| compound | symmetry | case | method | remark | calculated E_gap [eV] | experimental value |
|---|---|---|---|---|---|---|
| monoclinic Pt7IrGe2Si6 | Pm | at the lattice parameters of IrNi7Ge2Si6 | GGA-PBEsol | - | 0.00 | - |
| WMoSe4 | - | sheet, +1.5% uniaxial strain in its plane, at right angles to a shortest lattice vector, other dimensions held | HSE06@PBE | - | 2.05 | - |
| hexagonal tungsten molybdenum sulfide (WMoS4) | P-6m2 | (0001) plane strained biaxially by +3% | GFN1-xTB (tight binding) | doubtful: it relaxed to a cell whose proportions differ from the given one's by over 8% | 0.39 | unstrained WMoS4 (alloy, P63/mmc): band gap = 1.4 eV (photoluminescence at ambient conditions) |
| monoclinic Li5SbO5 | C2/m | - | GW (G0W0 from PBE) | - | 5.39 | - |
| α-Si3N4 | - | - | HSE06@PBE | - | 6.09 | optical gap = 5.6 eV (powder, diffuse reflectance edge) |
| rhombohedral HfZn2SiO6 | R3 | - | GGA-PBEsol | - | 3.43 | - |
| orthorhombic BN | Fmm2 | ε_[010] = +2%, uniaxial | HSE06@PBE | - | 4.73 | unstrained BN (hexagonal, P63/mmc): band gap = 6.4 eV (approximate) |
| trigonal gallium aluminum nitride (Ga3AlN4) | P3m1 | ε_[0001] = -1.5%, uniaxial | GW (G0W0 from PBE) | - | 3.41 | Al0.25Ga0.75N (alloy): optical gap = 4.2 eV (film, nanostructure, 10 K, approximate absorption edge, waveguide layer in GaN quantum dot heterostructure, photoluminescence excitation) |
| tetragonal barium hafnium telluride (Ba2HfTe4) | I4/mmm | - | r²SCAN | doubtful: so small a gap may close between the k-points | 0.09 | - |
| SnSSe | - | free-standing 2D crystal | HSE | - | 0.81 | - |
| tetragonal cesium silver scandium chloride (Cs2AgScCl6) | P4/mmm | (001) plane strained biaxially by +0.75% | GGA-PBE | - | 0.00 | - |
| orthorhombic titanium niobium oxide (TiNbO4) | Cmmm | +1.12% [001]/[010] shear strain | LDA | - | 0.00 | - |
| orthorhombic tin tungsten oxide (SnWO5) | Pmn2_1 | (001) plane strained biaxially by -2% | vdW-DF2 | - | 0.68 | - |
| monoclinic Bi4AsO4Br | C2/m | - | r²SCAN | - | 0.40 | - |
| rhombohedral nickel tin arsenide (NiSnAs2) | R3m | - | GGA-PBE | - | 0.00 | - |
| Pt3TeS2Se3 | - | free-standing 2D crystal, -2% equibiaxial in-plane strain | rSCAN | - | 1.45 | - |